Computed values

With PBE, we obtain for quartz (silicon(IV) oxide) [No. 154] ((0001) in-plane biaxial strain of +1%) a calculated smallest direct gap of 5.894 eV. In the lab, unstrained SiO2 (P42/mnm) shows an optical gap of 8.75 eV (single crystal, 290 K, optical absorption threshold).
Calculations on C15 ZrW2 ((001) in-plane biaxial strain of -3.6%) with EAM (force field) (remark: without LO-TO splitting) yield a highest zone-center phonon frequency of 286 cm-1.
Calculations on alpha-beryllium dichloride [No. 72] with PBEsol+D3 yield a hole mass (harmonic mean over directions) of 3.038 m_e.
Calculations on Cu2NiSn [No. 38] with SevenNet-0 (machine-learned potential) yield a formation energy of -0.08 eV/atom. When Cu2NiSn (alloy, Fm-3m) is measured, the formation enthalpy is -56.39 kJ/mol (298 K, tin solution drop calorimetry).
Calculations on W3MoS3Se5 [No. 8] ((100) in-plane biaxial strain of +1.6%) with PBE+D3(BJ) yield an energy relative to the unstrained cell of 7.163 meV/atom and a mean in-plane stress, positive in tension of 3.809 GPa.
With SevenNet-0 (machine-learned potential), we obtain for Pb2SnTiS6 [Pmm2] a volume of 26.1 Å³/atom.
With MACE-MPA-0 (machine-learned potential), we obtain for Ta3MnS6 [No. 193] a formation energy of -1.04 eV/atom.
With PBE, we obtain for HoNiGa [Pnma] a formation energy of -0.65 eV/atom.
With AM05, we obtain for LiCoF4 [No. 14] (remark: not the ground state) a net magnetic moment of 0.67 μB/atom.
Calculations on Ir2Au2Ga3Si3 [No. 6] with LDA yield a density of states within about 0.2 eV of the Fermi level of 0.241 states/eV per atom.
Calculations on KInTe2 [No. 140] ((110) in-plane biaxial strain of +1.5%) with PBE yield a strain normal to the (110) plane of -0.805 %.
Calculations on AgCuPdAl [No. 216] with PBEsol yield a volume of 14.1 Å³/atom.
Calculations on Cu3Au-type La3In with r2SCAN yield a density of states within about 0.2 eV of the Fermi level of 1.285 states/eV per atom, a mean Fermi velocity of 3.102 10⁵ m/s, a shear modulus (Hill average) of 19.18 GPa, a Young's modulus (Hill average) of 49.42 GPa, an elastic constant C11 of 58.88 GPa and an elastic constant C12 of 28.96 GPa.
With SevenNet-l3i5 (machine-learned potential), we obtain for wurtzite InAs [P63mc] a volume of 29.5 Å³/atom. In the lab, InAs (F-43m) shows a volume of 27.79 Å³/atom (diffraction).
Calculations on Sr2AlSbO6 [Fm-3m] with LAK yield a mean electron effective mass of 0.33 m_e.
Calculations on In3GaN4 [No. 8] with GFN1-xTB (tight binding) yield a volume of 16.1 Å³/atom.
Calculations on cubic hafnium dioxide with PBE yield an energy relative to the P21/c structure of 80.35 meV/atom.
Calculations on wurtzite beryllium monoxide with LDA yield a calculated smallest direct gap of 7.323 eV. In the lab, it shows a band gap of 10.6 eV (wurtzite).
Calculations on B2CS [No. 160] ((11-20) in-plane biaxial strain of -1.2%) with PBEsol yield a strain normal to the (11-20) plane of 0.350 %.
With r2SCAN, we obtain for Ba2ZrTiO6 [No. 139] (in the Ba2ZrPbO6 lattice) (remark: doubtful) a hole mass (harmonic mean over directions) of 1.329 m_e.
Calculations on KLiNb2O6 [No. 160] ((0001) in-plane biaxial strain of -1.6%) with HSE06@PBE yield a calculated smallest direct gap of 3.964 eV.
With LDA, we obtain for a sheet of WMoTe4 an ionization energy of 5.05 eV.
Calculations on SnSi2GeO8 [C2] with LDA yield a hole mass (harmonic mean over directions) of 2.912 m_e.
With PBEsol+D3(BJ), we obtain for a sheet of Na2H6SnS6 an ionization energy of 5.65 eV.